DFT results

At the HSE06@PBE level, GeSi3O8 [P-4] (+3% uniaxial strain along [100], other dimensions held) shows a theoretical energy gap of 7.00 eV. When TlPbI3 (perovskite-like) is measured, the band gap is 2.3 eV. According to SCAN, the thallium lead iodide TlPbI3 [Pm-3m] has a theoretical energy gap of 1.47 eV. In the lab, unstrained Nb2Se3 (P21/m) shows a band gap of 0 eV (a metal, no gap). At the DFT-r2SCAN level, Nb2Se3 [P21/m] (-1.5% biaxial strain in the (001) plane, other dimensions held) shows a theoretical energy gap of 0.00 eV. Experiment gives unstrained GeS (Pnma) a band gap of 1.65 eV. At the GW (G0W0 from PBE) level, orthorhombic GeS [Pnma] (biaxially strained by +3.6% in the (100) plane, cell otherwise fixed) shows a theoretical energy gap of 1.82 eV. According to DFT-PBE, the potassium lithium bismuth chloride K2LiBiCl6 [P4/mmm] has a theoretical energy gap of 1.44 eV. At the HSE06@PBE level, MoSeTe [P-3m1] shows a theoretical energy gap of 0.79 eV. According to DFT-PBEsol, the iron titanium sulfide FeTi2S4 [C2/m] (biaxially strained by +3% in the (001) plane, cell otherwise fixed) has a theoretical energy gap of 0.00 eV. In the lab, unstrained BN (P-6m2) shows an optical gap of 6.04 eV (deep-UV cryogenic micro-photoluminescence of the exciton). At the HSE06@PBE level, BN [P-6m2] (biaxially strained by -2.4% in the (0001) plane, cell otherwise fixed) shows a theoretical energy gap of 5.82 eV. In experiments on unstrained TeO2 (α, P41212), the optical gap is 3.75 eV. According to HSE06@PBE, alpha-TeO2 [P4_12_12] (uniaxial [110] strain of -3.6%) has a theoretical energy gap of 3.84 eV. As measured, unstrained GeO2 (rutile, P42/mnm) has a band gap of 4.68 eV. According to PBE0, rutile GeO2 [P42/mnm] (+2.4% biaxial strain in the (001) plane, other dimensions held) has a theoretical energy gap of 3.38 eV. According to HSE06@PBE, SnOSe [Cm] (remark: doubtful: the step to a band edge, which was taken from another method's bands, may not hold here) has a theoretical energy gap of 0.38 eV. At the HSE06@PBE level, the magnesium cadmium sulfide MgCdS2 [R-3m] (-2.4% uniaxial deformation along [11-20], cell otherwise fixed) shows a theoretical energy gap of 2.27 eV. At the GW (G0W0 from PBEsol) level, CuAlC2O6 [R-3] shows a theoretical energy gap of 2.91 eV. Measurements on PbSe (phase not stated) find a band gap of 0.27 eV (bulk). At the GW (G0W0 from PBEsol) level, PbSe [F-43m] shows a theoretical energy gap of 0.93 eV. According to DFT-r2SCAN, alpha-MgH2 [P42/mnm] (at 4 GPa) has a theoretical energy gap of 4.42 eV. At the GFN1-xTB (tight binding) level, a 2D sheet of tungsten titanium molybdenum sulfide WTiMoS6 (+1% in-plane uniaxial strain perpendicular to the shortest lattice vector, other dimensions fixed) (remark: doubtful: the gap is so narrow that the bands may be crossed or inverted) shows a theoretical energy gap of 0.06 eV. According to HSE06@PBE, AlBN2 [P3m1] (-2% biaxial strain in the (0001) plane) has a theoretical energy gap of 4.93 eV. At the GW (G0W0 from LDA) level, the zirconium tin oxide ZrSnO4 [Cmmm] (biaxially strained by -3% in the (010) plane, cell otherwise fixed) shows a theoretical energy gap of 4.51 eV. According to revPBE, the rubidium lutetium phosphide Rb3Lu2P3 [R-3m] has a theoretical energy gap of 0.00 eV. When Al0.5Ga1.5O3 (alloy, monoclinic beta, C2/m) is measured, the band gap is 5.15 eV (film, XPS energy loss onset). At the revPBE+D3(BJ) level, the gallium aluminum oxide Ga3AlO6 [Cm] (biaxially strained by -2.4% in the (100) plane) shows a theoretical energy gap of 2.71 eV. According to PBE0, the calcium strontium titanium oxide CaSrTi2O6 [Amm2] (biaxially strained by -1% in the (001) plane) has a theoretical energy gap of 4.32 eV. According to DFT-PBEsol, GeSiO4 [Cmmm] (+2.4% uniaxial deformation along [100], cell otherwise fixed) has a theoretical energy gap of 2.82 eV. Experiment gives MoSe2 (R3m) an optical gap of 1.54 eV (nanostructure, 1 layer, photoluminescence). According to rev-vdW-DF2, the molybdenum selenide MoSe2 [R3m] (cell parameters taken from MoS2) has a theoretical energy gap of 0.50 eV. Experimentally, unstrained In6Se7 (monoclinic, In6Te7 type, P21/m) has a band gap of 0.34 eV (indirect). According to DFT-PBEsol, In6Se7 [P21/m] (+2% uniaxial strain along [100]) has a theoretical energy gap of 0.00 eV. At the DFT-HSE06 level, the titanium iron telluride TiFeTe4 [P2/m] (remark: not the ground state) shows a theoretical energy gap of 0.00 eV. According to DFT-PBE, the manganese chromium titanium oxide MnCrTi2O6 [R3] (remark: not the ground state) has a theoretical energy gap of 0.00 eV. Experiment gives BaSnO3 (Pm-3m) a band gap of 2.97 eV (cubic perovskite, single crystal, 300 K, STEM-EELS). At the PW91 level, cubic perovskite BaSnO3 shows a theoretical energy gap of 0.62 eV. According to DFT-PBEsol, the Ru-Cu-Ni compound RuCuNi [I4mm] has a theoretical energy gap of 0.00 eV. According to DFT-PBEsol, a 2D sheet of tungsten oxide WO2 has a theoretical energy gap of 1.44 eV. When unstrained ZrO2 (P21/c) is measured, the band gap is 5.5 eV. According to DFT-PBE, anatase-type ZrO2 [I4_1/amd] (-2.25% uniaxial deformation along [001], cell otherwise fixed) has a theoretical energy gap of 3.94 eV. According to DFT-r2SCAN, MnPdPtNi9 [P4mm] has a theoretical energy gap of 0.00 eV. At the DFT-PBE level, InAlPAs [Pmm2] (biaxially strained by +1.2% in the (001) plane) shows a theoretical energy gap of 0.85 eV.